Simulation summary

We ran DFT-PBE on ordered Mg$_{0.6}$Cd$_{0.4}$O (Immm) (+2% biaxial strain in the (001) plane) and found that its electron effective mass is 0.25 m_e.
We ran MACE-MPA-0 (machine-learned potential) on Pd3Ni3Mn2N2 (P4mm) and found that its formation energy is 0.06 eV/atom.
When Nb$_{2}$TiC$_{3}$ (P$\bar{3}$m1) is calculated with PET-MAD-S 1.6 (machine-learned potential), the lowest optical phonon at the zone centre (negative if imaginary) is 121.7 cm⁻¹.
When β-GaN is calculated with DFT-HSE06, the computed band gap is 2.79 eV. As measured, it has a band gap of 3.27 eV (sphalerite).
We ran DFT-PBE on Li$_{2}$MnCoAs$_{2}$ (P$\bar{4}$m2) (+1.6% uniaxial strain along [100]) (remark: doubtful) and found that its lattice constant c is 6.198 Å, its density is 5.059 g/cm³, its mean distance to the nearest neighbour is 2.488 Å, its shortest distance from Li to its first shell of neighbours is 2.680 Å, its longest distance from Li to its first shell of neighbours is 2.845 Å and its mean transverse strain is -0.330 %.
We ran PET-OMAD-S (machine-learned potential) on Ag$_{2}$Cu$_{2}$Al (R3m) (+1.6% biaxial strain in the (0001) plane) and found that its energy relative to the unstrained cell is 4.490 meV/atom and its mean in-plane stress, positive in tension is 2.994 GPa.
We ran RPBE on cubic SrF$_{2}$ and found that its volume is 17.7 Å³/atom. Experimentally, SrF2 (Fm-3m) has a volume of 15.54 Å³/atom (diffraction).
When CsKNiF$_{6}$ (F$\bar{4}$3m) is calculated with SCAN, the volume is 16.6 Å³/atom.